Computed values

According to PBE, delta′-LiAl3 (Pm-3m) has a DOS within ~0.2 eV of EF of 0.317 states/eV per atom and an average vF of 11.98 10⁵ m/s. According to PBEsol, Pb2SnS2Se (Imm2) (-2% uniaxial strain along [100]) has a mean atomic volume of 25.6 Å³ per atom. At the r²SCAN level, CoAg (R-3m) (no spin) shows a calculated band gap of 0.00 eV. According to revPBE, monoclinic SnGe4Pb (C2, monoclinic) has a DOS within ~0.4 eV of EF of 0.354 states/eV per atom. According to PBEsol, cubic LuNiP (F-43m, cubic) (remark: doubtful) has a static dielectric constant of 19.4. According to PBE, hexagonal LaMn3As3 (P63/mmc, hexagonal) has a cell parameter a of 4.280 Å and a lattice parameter c of 19.55 Å. According to LDA+U, monoclinic CSi2O6 (C2, monoclinic) has a conduction-band effective mass of 0.57 m_e. At the LDA level, monoclinic OsCoSb4 (P2/m, monoclinic) ((001) plane strained biaxially by +2%) shows a strain energy Es of 13.89 meV atom⁻¹ and a half-trace of the in-plane stress tensor (compression negative) of 5.301 GPa. According to MACE-MPA-0 (machine-learned potential), orthorhombic MgAg2 (Cmcm, orthorhombic) (at 12 GPa) (remark: without LO-TO splitting) has an ω_max(Γ) of 292 1/cm. According to PBE, Mn2CoNiGe2 (P-6m2) has a net spin moment of 0.96 Bohr magnetons per atom. At the r2SCAN+rVV10 level, orthorhombic PtIr3Ge2Si2 (Amm2, orthorhombic) shows a DOS within ~0.2 eV of EF of 0.479 states/eV per atom. According to LDA, chalcopyrite CuInSe2 (I-42d) (+0.75% shear strain between [100] and [001]) has a strain energy Es of 0.125 meV atom⁻¹ and a stress in shear of 0.220 GPa. According to PBEsol, h-scandium mononitride has a lowest Γ-point phonon frequency excluding acoustic modes (imaginary reported as negative) of 244.5 1/cm. At the MACE-MPA-0 (machine-learned potential) level, cubic SnZrO3 (Pm-3m, cubic) shows a bulk modulus of 159 GPa. According to PBEsol, monoclinic ordered Ge0.5Si0.5O2 (C2, monoclinic) (-0.75% uniaxial deformation along [100]) has a conduction-band effective mass of 0.59 m_e. At the GFN1-xTB (tight binding) level, rock-salt lead(II) telluride (Fm-3m, cubic) shows a polycrystalline longitudinal elastic wave velocity vl of 4.198 km s⁻¹, a transverse wave speed cT in a polycrystalline solid of 2.321 km s⁻¹ and a Debye characteristic temperature from elastic data of 247.3 K. Experimentally, it has a longitudinal speed of sound of 2910 m/s (300 K, ultrasonic pulse-echo), a transverse speed of sound of 1610 m/s (300 K, ultrasonic pulse-echo) and a Debye temperature of 168 K (rocksalt, single crystal, calorimetric, thermal relaxation calorimetry). According to PBE, rhombohedral ZrMoN2 (R-3m, rhombohedral) has a formation energy from the elements of -0.99 eV/atom. According to PBE+D4, rhombohedral Al2B2N3As (R3m, rhombohedral) (at 3 GPa) has a mean atomic volume of 9.9 Å³ per atom. According to rSCAN, hexagonal MnSe (manganese(II) selenide) (P63/mmc, hexagonal) has a calculated min. direct gap of 1.031 eV. When MnSe (F-43m) is measured, the band gap is 3.4 eV (film). At the vdW-DF-cx level, VTaSe4 (P-6m2) (spins ferromagnetic) shows a calculated band gap of 0.00 eV. At the HSE06 level, tetragonal AlTaO4 (aluminium tantalate) (P-421m, tetragonal) shows a calculated band gap of 5.07 eV. At the HSEsol level, trigonal ordered W0.5Mo0.5S1.5Se0.5 (P3m1, trigonal) ((0001) plane strained biaxially by -1.5%) shows a calculated min. direct gap of 2.481 eV. At the PBE level, orthorhombic Mg5ZnSe6 (Cmmm, orthorhombic) shows a transverse wave speed cT in a polycrystalline solid of 3.035 km s⁻¹ and a Debye characteristic temperature from elastic data of 365.0 K. At the PBE+D3(BJ) level, β-indium(II) selenide ((0001) plane strained biaxially by -1.5%) shows a lowest Γ-point phonon frequency excluding acoustic modes (imaginary reported as negative) of 15.66 1/cm. At the PBE level, hexagonal CaZnO2 (P-6m2, hexagonal) shows a harmonic average of the effective mass of holes over crystal directions of 1.160 m_e, a Hill-averaged shear modulus GH of 33.94 GPa, a Young's modulus (Voigt–Reuss–Hill average) of 91.49 GPa, an elastic constant C11 of 129.2 GPa and an elastic constant C12 of 100.3 GPa. According to PBEsol, hexagonal SrMg3 (P63/mmc, hexagonal) (+2.25% biaxial (0001) strain at constant perpendicular cell length) (remark: doubtful) has a strain energy Es of 5.277 meV atom⁻¹. At the PET-OMAD-S (machine-learned potential) level, SrC2N2Te2 (C2/c) shows a lowest Γ-point phonon frequency excluding acoustic modes (imaginary reported as negative) of 39.25 1/cm. According to PET-OMat-S (machine-learned potential), monoclinic SrZrNi4P4 (C2/m, monoclinic) (-1.5% biaxial (100) strain at constant perpendicular cell length) has a strain energy Es of 6.076 meV atom⁻¹ and a half-trace of the in-plane stress tensor (compression negative) of -4.852 GPa. According to SCAN, trigonal Si3CSn2 (P3m1, trigonal) ((0001) plane strained biaxially by +3%) (remark: doubtful: the average over energy may be far from the value at the Fermi level itself, and can even change the other way) has a DOS within ~0.2 eV of EF of 0.078 states/eV per atom. At the PBEsol level, orthorhombic NbPS (Immm, orthorhombic) (+1% uniaxial deformation along [100]) shows a longest P–neighbour distance in the first coordination sphere of 2.573 Å and a mean strain normal to the load axis of -0.247 %. At the WC level, SnSi3O8 (C2/m) (+1% biaxial strain in the (010) plane) shows a calculated min. direct gap of 2.989 eV. At the PBE+D3(BJ) level, HfZrGe2O8 (Pmm2) shows a formation energy from the elements of -2.41 eV/atom.